First-principles data

* Sr₂HgO₂Cl₂ (space group C2/m, No. 12): LAK electron band mass 0.59 m0
* Ti₂W₃C₂N₃ (space group P-6m2, No. 187): HSE06 ΔHf -0.55 eV per atom
* Mg₈Te₇O (space group P3m1, No. 156): PBEsol calculated energy gap 0.76 eV
* Ti₂V₃Mn (space group R-3m, No. 166): HSE06 (remark: without LO-TO splitting) ω_max(Γ) 358 cm-1
* Mg₃Zn₂Te₅ (space group I-4m2, No. 119): PET-MAD-S 1.6 (machine-learned potential) lowest ω_opt(Γ) (< 0 if imaginary) 34.68 cm-1
* Sc₃Ru₂Rh (space group P-3m1, No. 164): r²SCAN (remark: doubtful: it includes the strain energy of another functional's geometry) excess enthalpy over a mechanical mixture of Pm-3m ScRh and Pm-3m ScRu -27.22 meV/atom
* Tl2PdHgF6 (space group C2/m): r²SCAN hole effective mass (harmonic mean over directions) 1.392 m0
* MnNi₃ (space group R-3m, No. 166): r²SCAN total magnetic moment per atom 1.37 μB/atom [experimental value: MnNi3 (Cu3Au type (L1_2), Pm-3m): saturation moment per atom 1.02 μB]
* Li2Al2SSe3 (space group C2): MACE-MPA-0 (machine-learned potential) ΔHf -1.14 eV per atom
* Sn₂SiGe₃ (space group Cm, No. 8): PET-MAD-S 1.6 (machine-learned potential) (remark: without LO-TO splitting) ω_max(Γ) 369 cm-1
* Ag2B2TeS2Se (space group C2): r²SCAN cell volume per atom 18.5 Å³ per atom
* Cs2Na3LiSbAs (space group Pm): PBEsol cell volume per atom 33.9 Å³ per atom
* YHBrI (space group P6₃mc, No. 186), +2% [0001] uniaxial strain: HSE06+D3 cell volume per atom 25.3 Å³ per atom
* TiMoCN (space group I-4m2, No. 119): BLYP density of states N(E) averaged over approximately EF ± 0.2 eV 0.596 states/eV per atom
* LaIr₂B₂N (space group I4/mmm, No. 139), [001] axis strained by +1.6%, remaining dimensions unchanged: HSE06 calculated energy gap 0.00 eV
* B2 NiMn (space group Pm-3m), +1.5% uniaxial strain along [111]: PBEsol (remark: without LO-TO splitting) ω_max(Γ) 260 cm-1
* InGaSTe₂ (space group Cc, No. 9), (001) plane strained biaxially by -1%: r²SCAN total (electronic + ionic) dielectric constant 11.5
* Ce6IrO12 (space group R-3): SevenNet-0 (machine-learned potential) ΔHf -3.09 eV per atom
* Mg₃CoMn₆O₁₆ (space group P3m1, No. 156): HSE06 (remark: not the ground state) calculated energy gap 2.64 eV
* Pt4CuAl3 (space group P4/mmm): optB86b-vdW density of states N(E) averaged over approximately EF ± 0.2 eV 0.265 states/eV per atom
* TaRuGe (space group P-6m2): HSE06 density of states N(E) averaged over approximately EF ± 0.2 eV 0.358 states/eV per atom, average electron speed at the Fermi level 7.837 10⁵ m/s, modulus of rigidity (Hill average) 100.8 GPa, Young's modulus (Voigt–Reuss–Hill average) 266.1 GPa, elastic stiffness c11 439.2 GPa, elastic stiffness c12 242.5 GPa
* LuCuGa (space group P6₃/mmc, No. 194): HSE06 density of states N(E) averaged over approximately EF ± 0.2 eV 0.361 states/eV per atom, modulus of rigidity (Hill average) 56.99 GPa, Young's modulus (Voigt–Reuss–Hill average) 140.0 GPa, elastic stiffness c11 188.2 GPa, elastic stiffness c12 51.83 GPa, elastic stiffness c13 51.62 GPa
* wolframite-type indium orthotantalate, +0.5% [010] uniaxial strain: PBEsol elastic strain energy 0.147 meV/atom, applied uniaxial stress (σ > 0 for tension) 0.783 GPa
* Y₃CuPbS₇ (space group P6₃, No. 173): HSE06 (remark: without LO-TO splitting) ω_max(Γ) 360 cm-1
* barium gallate (space group Ama2, No. 40): MACE-MPA-0 (machine-learned potential) cell volume per atom 16.5 Å³ per atom
* MnP-type vanadium(II) sulfide, (001) plane strained biaxially by +0.5%: CHGNet 0.3.0 (machine-learned potential) cell volume per atom 13.6 Å³ per atom [experimental value: unstrained VS (Pnma): volume 14.11 Å³/atom (diffraction)]
* Mg₃ZnO₄ (space group Cmmm, No. 65), +3.6% equibiaxial strain in (001), other strain components zero: PBEsol elastic strain energy 27.13 meV/atom, direction-averaged in-plane stress σip (positive for tension) 12.49 GPa
* Al₇P₂As₂Sb₃ (space group R3m, No. 160): TASK hole effective mass (harmonic mean over directions) 0.325 m0
* In₂GaAsPSb (space group P1, No. 1): r2SCAN+D3(BJ) calculated energy gap 0.22 eV
* Ti3GeO8 (space group Pmmm): r²SCAN calculated energy gap 1.88 eV
* CsAgF₅ (space group C2/m, No. 12): SOGGA11 cell volume per atom 23.9 Å³ per atom
* In2Ga2PSb3 (space group P3m1), +1.6% uniaxial strain along [0001]: PET-OMAD-S (machine-learned potential) (remark: without LO-TO splitting) ω_max(Γ) 296 cm-1